DFT results

Hf<sub>4</sub>PdCd (space group C2/m, no. 12), (100) facet, 5.9 Å thin film
functional: PBE
WF: 3.83 eV

NbSiC<sub>2</sub> (space group P3m1, no. 156), neutral Nb monovacancy (site 1 of 2), 32-atom supercell
functional: LDA
near-Fermi-level density of states (DOS, window half-width ≈ 0.4 eV): 0.243 states/eV per atom

ordered Hf<sub>0.5</sub>Zr<sub>0.5</sub>SeTe (space group P2/m, no. 10), 2D slab, 2 layers thick
functional: r2SCAN+D3(BJ)
average nearest-neighbor distance: 2.743 Å
vertical distance between the top and bottom atoms: 10.24 Å
average interlayer spacing: 6.588 Å

delafossite PdCoO<sub>2</sub> (space group R-3m, no. 166), (11-20) facet, 8.4 Å thin film
functional: LDA
WF: 4.96 eV
measured: PdCoO2 (R-3m): work function 7.8 eV (single crystal, (0001) face, scanning tunnelling microscopy)

GeSiC (space group C2/m, no. 12)
functional: PBEsol
near-Fermi-level density of states (DOS, window half-width ≈ 0.4 eV): 0.091 states/eV per atom

TaAsP (space group C2/m)
functional: PBEsol
unit-cell parameter a: 9.067 Å
b-axis length: 3.299 Å
unit cell dimension c: 7.650 Å
calculated density: 9.484 g/cc
average nearest-neighbor distance: 2.535 Å
β (conventional cell): 118.6 °

VSn<sub>2</sub>S<sub>6</sub> (space group C2/m, no. 12), 2D slab, 2 layers thick
functional: LDA
WF: 6.13 eV

Ta<sub>2</sub>WS<sub>6</sub> (space group Cm, no. 8), 2D slab, thickness 1 layer
functional: optB88-vdW
calculated E<sub>g</sub>: 0.00 eV

LaTiGe<sub>2</sub> (space group Cmcm, no. 63)
functional: LDA
remark: doubtful: it includes the strain energy of another functional's geometry
E<sub>form</sub>: -0.71 eV per atom

potassium aluminum molybdate (KAlMo<sub>2</sub>O<sub>8</sub>) (space group P-3m1, no. 164), (10-10) facet, 9.7 Å thin film
functional: HSE06@PBE
calculated direct gap E<sub>g</sub>,dir: 2.180 eV

zinc-blende ZnS (space group F-43m), (110) surface, 15.2 Å film
functional: PBEsol
VBM depth below vacuum: 6.04 eV
measured: ionisation energy 7.5 eV ((110) face, photoemission)

ordered HfGe<sub>0.5</sub>Si<sub>1.5</sub>N<sub>4</sub> (space group Pm, no. 6)
functional: PET-OMat-S (machine-learned potential)
remark: doubtful: the cell and its end members may not have kept one structure
energy relative to the composition-weighted average of Ge<sub>3</sub>Si<sub>3</sub>N<sub>8</sub> and Hf<sub>3</sub>Si<sub>3</sub>N<sub>8</sub> in their Pm forms: -9.188 meV/atom

CdMnCl4 (space group C2/m), sheet, 2 layers
functional: LDA+U
electron effective mass: 0.42 m_e

GaBAsSb (space group R3m, no. 160), (11-20) facet, 7.6 Å thin film
functional: HSE06@PBE
calculated E<sub>g</sub>: 1.15 eV

ordered Ga<sub>0.5</sub>AlIn<sub>0.5</sub>O<sub>3</sub> (space group R3, no. 146)
functional: vdW-DF-cx
V/N: 10.0 Å³/atom

Ga<sub>3</sub>P<sub>2</sub>As (space group I-4m2, no. 119), (100) facet, 5.8 Å thin film
functional: LDA
specific surface energy: 0.97 J m⁻²

SnSiGe2 (space group R3m), B substituting for Si, 1 in 7
functional: LDA
near-Fermi-level density of states (DOS, window half-width ≈ 0.4 eV): 0.112 states/eV per atom

Hf2P3I3 (space group Pm)
functional: PBE+D3(BJ)
V/N: 24.9 Å³/atom

NiSi (space group Pmmn), (100) surface, 8.8 Å film
functional: r2SCAN+rVV10
WF: 4.93 eV
measured: NiSi (Pnma): work function 4.7 eV

CuZn3 (space group P63/mmc), (0001) surface, 6.4 Å film
functional: PBE
near-Fermi-level density of states (DOS, window half-width ≈ 0.2 eV): 0.358 states/eV per atom

TiMoN<sub>2</sub> (space group P-3m1, no. 164), (10-10) facet, 4.9 Å thin film
functional: AM05
near-Fermi-level density of states (DOS, window half-width ≈ 0.2 eV): 0.566 states/eV per atom

Bi2O2Se (space group I4/mmm)
functional: PBE+D4
E<sub>form</sub>: -1.06 eV per atom
measured: formation enthalpy -438 kJ/mol, or -0.907 eV per atom (give or take 0.035, at 298 K, from decomposition pressures)

tantalum phosphide (TaP) (space group I4<sub>1</sub>md, no. 109)
functional: PBE
calculated E<sub>g</sub>: 0.00 eV
measured: band gap 0 eV (metallic, no gap)

B27 titanium monosilicide, (100) facet, 13.1 Å thin film
functional: PBE
specific surface energy: 2.31 J m⁻²

hexagonal ReB2 (space group P63/mmc)
functional: rSCAN
near-Fermi-level density of states (DOS, window half-width ≈ 0.4 eV): 0.209 states/eV per atom

ordered Cd<sub>0.5</sub>Zn<sub>0.5</sub>S<sub>0.2</sub>Te<sub>0.8</sub> (space group P1, no. 1), neutral Cd monovacancy (site 4 of 5), 40-atom supercell
functional: PBEsol
average outward relaxation of the first-neighbor shell around the defect: -0.272 Å
maximum atomic displacement in the host lattice: 0.343 Å

molybdenum mononitride (MoN) (space group P6<sub>3</sub>/mmc, no. 194), (10-10) facet, 12.3 Å thin film
functional: PBEsol
WF: 4.85 eV
measured: MoN (phase not stated): work function 5.33 eV (capacitor top electrode material)

PdNiAg2 (space group Pmmm)
functional: PBE
remark: without LO-TO splitting
top zone-centre optical mode: 199 cm^-1

ordered GaSe<sub>0.875</sub>S<sub>0.125</sub>, 2D slab
functional: HSE06@PBE
remark: doubtful
electron affinity χ: 3.42 eV

cadmium chloride (CdCl<sub>2</sub>) (space group P-4m2, no. 115)
functional: r2SCAN+D3(BJ)
E<sub>form</sub>: -1.31 eV per atom
measured: CdCl2 (C19, R-3m): formation enthalpy -391.5 kJ/mol (298.15 K)

Pb<sub>3</sub>SSe<sub>2</sub> (space group P-3m1, no. 164), (11-20) facet, 8.7 Å thin film
functional: PBE
VBM depth below vacuum: 4.73 eV

ordered W<sub>0.5</sub>Mo<sub>0.5</sub>S<sub>1.5</sub>Se<sub>0.5</sub> (space group Cm, no. 8), 2D slab, 2 layers thick
functional: PBE+D3(BJ)
remark: doubtful
VBM depth below vacuum: 5.60 eV